Simulation summary

formula, space group, expt., functional, result
Cu2Pt6Rh, "P42/mnm, tetragonal", -, DFT-r2SCAN, permittivity at 633 nm (ε1) -21; permittivity at 633 nm (ε2) 27
Pt2HfIn, P63/mmc, -, DFT-r2SCAN, reflectance (450 nm) 44 %; reflectance (550 nm) 34 %; reflectance (633 nm) 35 %; reflectance (650 nm) 36 %
YPt8Ag3, R3m, -, DFT-r2SCAN, interband ε2 (0.5 eV) 111; interband ε2 (0.75 eV) 63; interband ε2 (1 eV) 47; interband ε2 (1.25 eV) 35; interband ε2 (1.5 eV) 26; interband ε2 (2 eV) 18
O8Se2Tl3, "R-3m, rhombohedral", -, r2SCAN+rVV10, colour CIELAB (L*) 42; colour CIELAB (a*) 0.00; colour CIELAB (b*) -2; colour CIELAB (C*) 2
BaCGa2Ru2, "P4/mmm, tetragonal", -, DFT-r2SCAN, mean Bader charge (Ba) 1.18 e; mean Bader charge (Ru) -0.11 e; mean Bader charge (Ga) -0.02 e; mean Bader charge (C) -0.93 e
CaV2O4, P21/c, -, r2SCAN+U, electron mass (along b) 4.2 m_e; electron mass (along a) 17 m_e
Al2Cu4FeZn, "P4/mmm, tetragonal", -, r2SCAN with spin–orbit coupling, magnetic anisotropy constant -0.55 MJ/m³; magnetic anisotropy energy -0.35 meV per magnetic atom; spin magnetisation 0.32 T
copper selenite, "P21/c, monoclinic", -, DFT-r2SCAN, electron density of states mass 6.0 m_e; effective density of conduction states at 300 K 3.7e+20 per cm³; distance to the next conduction band of its spin 0.00 eV; hole mass 13 m_e; hole density of states mass 9.1 m_e; effective density of valence states at 300 K 6.9e+20 per cm³
CuGdSnTe3, "Cmcm, orthorhombic", -, r2SCAN+rVV10, mean Bader basin volume (Gd) 18.3 Å³; mean Bader basin volume (Cu) 16.0 Å³; mean Bader basin volume (Sn) 25.5 Å³; mean Bader basin volume (Te) 37.0 Å³
CrK2MnN4, "C2, monoclinic", -, DFT-r2SCAN, nearest neighbours (Mn–N) 1.72 Å; nearest neighbours (Cr–N) 1.73 Å; nearest neighbours (K–N) 2.81 Å
Sc4Pd5Al, P4/mmm, -, DFT-r2SCAN, reflectance (450 nm) 28 %; reflectance (550 nm) 44 %; reflectance (633 nm) 56 %; reflectance (650 nm) 59 %
Y4AsTe3, I4/mmm, -, r2SCAN+rVV10, resistivity times mean free path along worst axis 47.6 ×10⁻¹⁶ Ω m²
H7K3Mg2, "I4/mmm, tetragonal", -, DFT-r2SCAN, bulk over shear modulus 1.25; longitudinal sound speed 5.93 km/s; transverse sound speed 3.69 km/s; mean sound speed 4.07 km/s; Debye temperature 498 K; minimum lattice thermal conductivity 1.3 W/(m K)
Mn7O20Sr7, "P2/m, monoclinic", -, r2SCAN+U shifted to the HSE06 gap, refractive index at 589 nm (at 27° from a) 2.89; refractive index at 589 nm (along b) 2.93; refractive index at 589 nm (at 18° from c) 6.53
Ge2SbTe4, "C2/m, monoclinic", -, r2SCAN+rVV10, "electrons per atom (filled shells, Ge 4s) 1.8; band centre from the Fermi level (filled shells, Ge 4s) -7.60 eV; electrons per atom (filled shells, Ge 4p) 2.2; electrons per atom (filled shells, Sb 5s) 1.9; band centre from the Fermi level (filled shells, Sb 5s) -9.15 eV; electrons per atom (filled shells, Sb 5p) 2.8"
C4H9CuNO3, "P21/c, monoclinic", -, r2SCAN+rVV10, elastic constant (C44) 8.7 GPa; elastic constant (C55) 11.5 GPa; elastic constant (C66) 4.1 GPa; elastic constant (C15) 1.1 GPa; elastic constant (C25) -5.7 GPa; elastic constant (C35) -3.5 GPa
N4ScTi3, "Cmmm, orthorhombic", "Ti0.75Sc0.25N (alloy, Fm-3m): plasma energy = 6.7 eV (film, spectroscopic ellipsometry)", DFT-r2SCAN, plasma frequency 5.97 eV; rms Fermi velocity 5.93 ×10⁵ m/s; resistivity times mean free path 8.60 ×10⁻¹⁶ Ω m²; lowest plasma frequency 5.92 eV; highest plasma frequency 6.03 eV; resistivity times mean free path along best axis 8.47 ×10⁻¹⁶ Ω m²
MgO6PaU, "P-31c, trigonal", -, DFT-r2SCAN, mean electron effective mass 25.00 m_e
CdK2O6Te2, "R-3m, rhombohedral", -, DFT-r2SCAN, hole mass (in the ab plane) 7.1 m_e; hole mass (along c) 24 m_e
C26H32N2NiO2S4, "P-1, triclinic", -, r2SCAN+rVV10, shear modulus 4.7 GPa; Young's modulus 12.6 GPa; Poisson ratio 0.33; density 1.54 g/cm³; hydrostatic bulk modulus 10.7 GPa; universal anisotropy index 3.5
FeLa4Sb2Se10, "Pbcm, orthorhombic", -, r2SCAN+rVV10, "band centre from the valence band top (filled shells, Sb 5s) -9.40 eV; electrons per atom (filled shells, Sb 5p) 2.5; electrons per atom (filled shells, Se 4p) 4.6; band centre from the valence band top (filled shells, Se 4p) -3.15 eV"
C12H14CoLiN10O2, C2/c, -, r2SCAN with spin–orbit coupling, r2SCAN gap with the coupling 4.71 eV
ordered Mg0.5Hg0.5S, "R3m, rhombohedral", -, DFT-r2SCAN, mean electron effective mass 0.16 m_e
Al2SY4, "C2/m, monoclinic", -, DFT-r2SCAN, elastic constant (C46) 11.4 GPa